DFT results

Formula	Space group	System	Theory	Remark	Result	experiment
Ti<sub>5</sub>V<sub>2</sub>FeC<sub>8</sub>	I4/mmm, no. 139	-	r2SCAN	-	shear modulus μ 202 GPa; Young's modulus 488 GPa	-
cubic Sb<sub>2</sub>O<sub>3</sub>	-	-	r2SCAN+rVV10	-	volume 17.1 Å³ per atom	volume 17.34 Å³/atom (diffraction)
Ni<sub>2</sub>Pd<sub>9</sub>InSe<sub>2</sub>	P4/mmm, no. 123	-	r2SCAN	the magnetic order is undecided	maximum atomic magnetic moment μ<sub>max</sub> 1.31 μB; volume magnetization μ<sub>0M</sub> 0.12 T; absolute DOS spin polarization at E<sub>F</sub> 5 %	-
Sb<sub>2</sub>O	R-3m, no. 166	-	r2SCAN+rVV10	-	volume 29.1 Å³ per atom	-
Li5Fe2AlO8	C2	double counting: following, bands: pbesol, kelvin: 600	PBEsol+DMFT at 600 K, paramagnetic	-	PM-phase electronic gap within DMFT 0.7 eV; maximum single-axis long-lived local moment of the paramagnetic phase from DMFT 3.82 μB; maximum DMFT instantaneous local moment √⟨m_z²⟩ 3.95 μB	-
WNiB(013) surface	Pnma, no. 62	treated as non-magnetic	r2SCAN	-	work function Φ 4.85 eV	-
Be<sub>4</sub>NiO<sub>5</sub>	Pmn2<sub>1</sub>, no. 31	-	r2SCAN+U	-	volume 7.4 Å³ per atom	-
MgAl2Se4	P-3m1	-	r2SCAN	the crystal is unstable	ΔE for loss of solid elemental Se 1.68 eV per Se atom	-
Au2UTe6	Cmcm	-	r2SCAN+rVV10	-	density 8.99 g/cm^3; formation energy with respect to competing phases 150 meV/atom; cohesive energy (E<sub>coh</sub>) 3.44 eV per atom; Fermi-level density of states 0.60 per eV per atom	-
Hf<sub>2</sub>Ti<sub>2</sub>C<sub>3</sub>	C2/m, no. 12	-	r2SCAN	-	K<sub>0</sub> 195 GPa	-
V<sub>6</sub>FeSn	Pm-3, no. 200	double counting: fixed, bands: r2scan, kelvin: 600	r2SCAN+DMFT at 600 K with a fixed double counting, paramagnetic	-	E<sub>g</sub> (DMFT, paramagnetic) 0.0 eV; DMFT mass enhancement 1/Z 1.28; DMFT Sommerfeld coefficient per mole of formula units 25.1 mJ/(mol K²); maximum single-axis long-lived local moment of the paramagnetic phase from DMFT 0.30 μB; maximum DMFT instantaneous local moment √⟨m_z²⟩ 1.88 μB	-
KTcAs	P4/nmm	-	r2SCAN	-	volume 29.1 Å³ per atom	-
Al<sub>2</sub>B<sub>3</sub>O<sub>7</sub>(OH)	Fmm2, no. 42	-	HSE06	-	theoretical minimum direct band gap 7.96 eV	-
Si<sub>2</sub>Te(010) surface	Cmcm, no. 63	-	r2SCAN+rVV10	-	work function Φ 4.13 eV	-
BeBr2	Pbcm	-	rev-vdW-DF2	-	density 3.78 g/cm^3; formation energy with respect to competing phases 26 meV/atom	BeBr2 (Ibam): density 3.47 g/cm³ (298 K)
Ba<sub>2</sub>PtSiO<sub>6</sub>	Fddd, no. 70	-	r2SCAN	-	volume 15.0 Å³ per atom	-
V<sub>3</sub>MoC<sub>4</sub>	P6<sub>3</sub>/mmc, no. 194	-	r2SCAN	-	density 6.58 g/cm^3; cohesive energy (E<sub>coh</sub>) 6.70 eV per atom; Fermi-level density of states 0.471 per eV per atom	-
Gd<sub>4</sub>PdO<sub>7</sub>	C2/m, no. 12	-	r2SCAN	the magnetic order is undecided	maximum atomic magnetic moment μ<sub>max</sub> 6.85 μB; volume magnetization μ<sub>0M</sub> 0.00 T; energetic preference for ferromagnetism over the lowest-lying alternative ordering -4 meV per magnetic atom	-
Be<sub>19</sub>B<sub>2</sub>C<sub>9</sub>	R3m, no. 160	-	r2SCANh	-	volume 6.7 Å³ per atom	-
Zr<sub>2</sub>(BO<sub>4</sub>)(PO<sub>4</sub>)	I-4, no. 82	-	r2SCAN	-	volume 9.2 Å³ per atom	-
Ba3Sc2V2As2O5	I4/mmm	-	r2SCAN	-	ΔH<sub>f</sub> -2.55 eV per atom	-
ordered Ge<sub>0.75</sub>Si<sub>0.25</sub>	R-3, no. 148	-	r2SCAN	-	volume 20.4 Å³ per atom	-
GaSnTe(0001) surface	R-3m, no. 166	-	r2SCAN+rVV10	-	specific surface energy 0.12 J m-2	-
MnIrAl2	P4/mmm	-	r2SCAN	-	shear modulus μ 102 GPa; Young's modulus 247 GPa	-